* Ca2Au4AgGa3 (P-4m2, no. 115), Al substitutional on Ga (8-fold site), 16.7% Al substitution: DFT (PBEsol) density of electronic states g(E) within roughly 0.4 eV on either side of the Fermi level 0.415 states/eV per atom
* TiNi5, (010) film, about 10 Å thick, with Au for the outermost Ni: r2SCAN meta-GGA density of electronic states g(E) within roughly 0.2 eV on either side of the Fermi level 0.563 states/eV per atom
* wurtzite MgS(11-20) surface, film thickness 14.1 Å: DFT (PBEsol) EA 3.15 eV
* TiPd7Cu4(10-10) surface (P-3m1, no. 164), film thickness 11.1 Å: r2SCAN meta-GGA (remark: doubtful: the cell's symmetry or starting geometry may have kept it from a lower structure) density of electronic states g(E) within roughly 0.2 eV on either side of the Fermi level 0.488 states/eV per atom
* Cu2Al(10-10) surface (P-3m1, no. 164), film thickness 3.6 Å: DFT-LDA density of electronic states g(E) within roughly 0.2 eV on either side of the Fermi level 0.561 states/eV per atom
* Sc4RuRh2Sn (R-3m), Bi substituting for Sn, 1 in 4: BEEF-vdW density of electronic states g(E) within roughly 0.4 eV on either side of the Fermi level 0.529 states/eV per atom
* Ba2Pt4Ga3Sb (C222), Sr substituting for Ba, 1 in 6: HSE06 hybrid DFT density of electronic states g(E) within roughly 0.4 eV on either side of the Fermi level 0.314 states/eV per atom
* K2CuBr3 (Pnma, no. 62), neutral Br vacancy defect (site 1 of 3), 48-atom host supercell: DFT (PBEsol) theoretical max. energy gap near E_F 1.171 eV, theoretical energy of the lowest unoccupied state relative to the highest occupied state 0.086 eV
* CaSnTeO6(11-20) surface (P312, no. 149), film thickness 7.9 Å: HSE06 hybrid DFT mean nearest-neighbor separation 1.935 Å, distance between the top and bottom atomic planes of the slab 7.279 Å, closest atom–atom distance 1.809 Å
* BaAlBO3F2 (P-62c, no. 190), Cd substitutional on Al, 1-in-6 replacement: HSE06 hybrid DFT theoretical max. energy gap near E_F 6.265 eV, theoretical energy of the lowest unoccupied state relative to the highest occupied state 0.000 eV, total spin moment m_s of the cell 1 μB, largest on-site spin moment 0.204 μB [observed: undoped BaAlBO3F2 (P-62c): optical gap 7.52 eV (UV absorption edge)]
* Ti4Ir7Si6 (Im-3m), Mg substituting for Ti, 1 in 8: HSE06 hybrid DFT substitutional energy 0.16 eV
* Pt2SSe2Te (Pm, no. 6), neutral Se vacancy defect (site 1 of 4), 24-atom supercell, elemental reference states: HSE06+D3(BJ) (remark: doubtful: it includes the strain energy of another functional's geometry) defect formation energy 2.75 eV
* Ca2RhPd3Ge4 (P-4m2, no. 115), neutral Pd vacancy defect (4-fold site), 40-atom host supercell: r2SCAN meta-GGA average displacement of first-nearest-neighbor atoms away from the defect site -0.222 Å, maximum displacement of a host atom from its unrelaxed position 0.235 Å
* Zr2Pd9Ge (P4/mmm), Ti substituting for Zr, 1 in 4: r²SCAN+rVV10+SOC density of electronic states g(E) within roughly 0.4 eV on either side of the Fermi level 0.242 states/eV per atom
* Ba2Ga3Si(11-20) surface (P-6m2, no. 187), film thickness 8.6 Å: GAM density of electronic states g(E) within roughly 0.2 eV on either side of the Fermi level 0.627 states/eV per atom
* TaAu5(100) surface (C2/m, no. 12), film thickness 11.9 Å: PET-MAD-S 1.6 (machine-learned potential) surface energy σ 1.03 J/m2